First-principles data

## Si3Ge5 (space group No. 215)
DFT-PBEsol results
bulk modulus: 78 GPa

## dhcp Ag(0001), 4.7 Å film
PW91 results
surface energy: 0.91 J/m²
experiment: Ag (Fm-3m): mean surface energy 1.14 J/m² (crystal-vapour)

## AlInSbAs(11-20) (space group No. 156), 19.7 Å film
vdW-DF-C09 results
ionization energy: 4.77 eV

## half-Heusler SnCuMg
DFT-PBEsol results
volume: 19.4 Å³ per atom
experiment: volume 20.09 Å³/atom (diffraction)

## In3AgNi (space group No. 156)
DFT-PBE results
volume: 20.7 Å³ per atom

## Si3CGe2 (space group Cm), B substituting for C (site 2 of 2), 16.7% B
GFN1-xTB (tight binding) results
density of states within about 0.4 eV of the Fermi level: 0.135 states/eV per atom

## rock-salt ZrN (space group Fm-3m), (001) surface, 9.2 Å film
optB88-vdW results
remark: doubtful: it includes the strain energy of another functional's geometry
surface energy: 1.76 J/m²

## GaScMgO4 (space group No. 160), Pb on the Ga site, 1 in 4
DFT (LDA) results
remark: doubtful
net spin moment of the cell: 0.116 μB
largest spin moment on one atom: 0.026 μB

## brucite MgH2O2 (space group No. 164), sheet, 3 layers
HSE06@PBE results
ionization energy: 5.88 eV

## ScGaO3 (space group No. 156), sheet, 4 layers
PBE+D3(BJ) results
remark: doubtful: the k-mesh, or the interpolation on it, may be too coarse
work function: 4.19 eV

## Pb2La3Ca3 (space group No. 166), neutral Pb vacancy defect (site 2 of 2), 32-atom cell
r2SCAN+SOC results
density of states within about 0.4 eV of the Fermi level: 0.861 states/eV per atom

## TiW (space group Cmmm), (010) surface, 11.3 Å film
EAM (force field) results
surface energy: 1.93 J/m²